Within HSE06 + spin-orbit coupling, beta-magnesium silver antimonide (P4/nmm, no. 129) is found to have a undoped Seebeck coefficient (a, 300 K) of 10 μV/K, a undoped Seebeck coefficient (a, 600 K) of 19 μV/K, a undoped Seebeck coefficient (a, 900 K) of 25 μV/K, a undoped Seebeck coefficient (c, 300 K) of -2 μV/K, a undoped Seebeck coefficient (c, 600 K) of -5 μV/K and a undoped Seebeck coefficient (c, 900 K) of -8 μV/K.
Y2VO4(AsO4) (I-4m2) was studied in r2SCAN, where its vibrational free energy (50 K) equals 73 meV/atom, its vibrational free energy (100 K) equals 72 meV/atom, its vibrational free energy (200 K) equals 63 meV/atom, its vibrational free energy (298 K) equals 47 meV/atom, its vibrational free energy (600 K) equals -37 meV/atom and its vibrational free energy (1000 K) equals -202 meV/atom.
Al2(CN2)3 (R-3c) was studied in HSE06, where its electronic permittivity equals 3.50, its refractive index equals 1.87, its birefringence equals 0.539, its reflectance below the gap equals 0.092 and its electronic polarisability equals 12.7 Å³ per formula unit.
Within r2SCAN+rVV10, α-SnS (Pnma) is found to have a highest mode slope of 0.5 cm-1/GPa, a highest mode Gruneisen parameter of 0.05, a least Gruneisen parameter of modes from 50 cm-1 of -0.84 and a bulk modulus of 31 GPa. Experiment gives it a bulk modulus of 36.6 GPa (synchrotron powder XRD under pressure).
Conduction electrons in InYBa<sub>2</sub>Se<sub>5</sub> (Cmc2<sub>1</sub>, no. 36) was studied in r2SCAN + spin-orbit coupling, where its Seebeck coefficient at 900 K (doping 1e+18 per cm³) equals -500 μV/K, its Seebeck coefficient at 900 K (doping 1e+19 per cm³) equals -306 μV/K and its Seebeck coefficient at 900 K (doping 1e+20 per cm³) equals -142 μV/K.
Conduction electrons in hexagonal lanthanum oxysulfide was studied in HSE06 + spin-orbit coupling, where its Seebeck coefficient at 300 K (doping 1e+18 per cm³) equals -531 μV/K, its Seebeck coefficient at 300 K (doping 1e+19 per cm³) equals -335 μV/K, its Seebeck coefficient at 300 K (doping 1e+20 per cm³) equals -157 μV/K and its Seebeck coefficient at 300 K (doping 1e+21 per cm³) equals -73 μV/K.
Ca2In2S5 (P-3m1) was studied in r2SCAN+rVV10, where its highest phonon frequency equals 421 cm-1, its mean phonon frequency equals 199 cm-1, its Debye temperature of the mean phonon frequency equals 381 K, its widest phonon gap equals 43 cm-1, its zero point energy equals 36.9 meV/atom and its isochoric specific heat at 298 K equals 0.437 J/(g K).
V<sub>3</sub>Sr<sub>2</sub>O<sub>8</sub> (C2/m, no. 12) was studied in HSE06, where its electronic permittivity equals 4.24, its refractive index equals 2.06, its birefringence equals 0.366, its reflectance below the gap equals 0.120 and its electronic polarisability equals 21.1 Å³ per formula unit.